Calculated properties

ordered KAuSe0.5S2.5 (C2) by DFT-PBEsol -> cell volume per atom 25.3 Å^3/atom
ordered Y2CoIn0.5Ga1.5 (Cm) by DFT-PBEsol -> cell volume per atom 20.4 Å^3/atom
TiCoB2 (P21/c) by DFT-r2SCAN -> cell volume per atom 9.1 Å^3/atom
Zr2Mo3WO16 (P1), +0.5% biaxial strain in the (001) plane by PET-OMAD-S (machine-learned potential) -> cell volume per atom 13.0 Å^3/atom
ordered Zr3Ga0.5Al0.5 (P-6m2) by DFT-r2SCAN -> cell volume per atom 20.9 Å^3/atom
ordered CoAl0.75Ga0.25 (P4/mmm), under 10 GPa by DFT-HSE06 -> cell volume per atom 10.7 Å^3/atom
Y4Sb3Bi (P2/c) by DFT-r2SCAN -> cell volume per atom 30.4 Å^3/atom
MgNi2O4 (Cmcm) by DFT-PBEsol -> cell volume per atom 8.7 Å^3/atom
CoCN2 (P63/mmc) by DFT (LDA) -> cell volume per atom 8.3 Å^3/atom
Y2AuMg (Fm-3m), -2% equibiaxial strain in (111) by mBEEF -> cell volume per atom 24.1 Å^3/atom
TiCr2 (Fd-3m) by r²SCAN-L -> cell volume per atom 13.2 Å^3/atom; vs measured: TiCr2 (P63/mmc): volume 14.05 Å³/atom (diffraction)
SrCu2GeSb2 (P-3m1), -1% equibiaxial strain in (0001) by PET-MAD-S 1.6 (machine-learned potential) -> cell volume per atom 22.5 Å^3/atom
Sc3Cu4 (I4/mmm), -0.8% equibiaxial strain in (001) by SevenNet-0 (machine-learned potential) -> cell volume per atom 16.5 Å^3/atom
C18H14N2S4 (P21/c), -1% equibiaxial strain in (100) by HSE06+D3(BJ) -> cell volume per atom 10.9 Å^3/atom; vs measured: unstrained C18H14N2S4 (P21/c): volume 11.28 Å³/atom (295 K, diffraction)
Zr2Hf2C3N (R-3m) by SevenNet-l3i5 (machine-learned potential) -> cell volume per atom 12.7 Å^3/atom
FeB2 (R-3m) by PET-OMat-S (machine-learned potential) -> cell volume per atom 7.5 Å^3/atom; vs measured: FeB2 (P6/mmm): volume 8.12 Å³/atom (diffraction)
Li2KICl2 (I-42m) by DFT-PBEsol -> cell volume per atom 26.0 Å^3/atom
Mo3Ru2Cu3 (R32) by DFT-HSE06 -> cell volume per atom 13.8 Å^3/atom
ordered Sn0.5Si0.375Ge0.125 (P3m1), -1.5% equibiaxial strain in (0001) by DFT-r2SCAN -> cell volume per atom 26.8 Å^3/atom
TiAgF6 (P-1) by DFT-PBEsol -> cell volume per atom 14.1 Å^3/atom; vs measured: volume 14.10 Å³/atom (diffraction)
BiSe2 (C2/m) by rev-vdW-DF2 -> cell volume per atom 27.7 Å^3/atom
C6H4ClNO (P21), at 0.5 GPa by HSE06+D3(BJ) -> cell volume per atom 11.2 Å^3/atom
Ni6BBi2 (Fm-3m), ε_[110] = -0.5%, uniaxial by PET-OMAD-S (machine-learned potential) -> cell volume per atom 12.8 Å^3/atom
LiY2RuO6 (C2/m) by DFT-r2SCAN -> cell volume per atom 11.4 Å^3/atom
Sr3Ta2TiO9 (P-3m1), ε_[11-20] = -0.8%, uniaxial by SevenNet-l3i5 (machine-learned potential) -> cell volume per atom 13.1 Å^3/atom
Pb3STe2 (Immm) by DFT-HSE06 -> cell volume per atom 31.8 Å^3/atom
ordered Hf0.75Ti0.25SSe (P-3m1), +1.5% equibiaxial strain in (0001) by r²SCAN+D3(BJ) -> cell volume per atom 23.4 Å^3/atom
BaLa2Nb2O9 (I4/mmm) by DFT-PBEsol -> cell volume per atom 13.9 Å^3/atom
Sn6H18F2N2Pd (C2/m) by rVV10 -> cell volume per atom 15.1 Å^3/atom
C5H4O3 (P21/c), under 6 GPa by rVV10 -> cell volume per atom 7.9 Å^3/atom; vs measured: C5H4O3 (P21/c) at ambient pressure: volume 9.97 Å³/atom (120 K, diffraction)
Cu3AsS4 (P-43m), -2.4% equibiaxial strain in (001) by MACE-MPA-0 (machine-learned potential) -> cell volume per atom 18.4 Å^3/atom; vs measured: unstrained Cu3AsS4 (Pmn21): volume 18.37 Å³/atom (diffraction)
CoSnF6 (I4/m), ferromagnetic (110) sheets with alternating magnetization by DFT-PBEsol (remark: doubtful: the cells may differ in a second way, such as a distortion that only some of them made, so their differences needn't come from the stated change) -> cell volume per atom 15.0 Å^3/atom; vs measured: CoSnF6 (R-3): volume 13.65 Å³/atom (diffraction)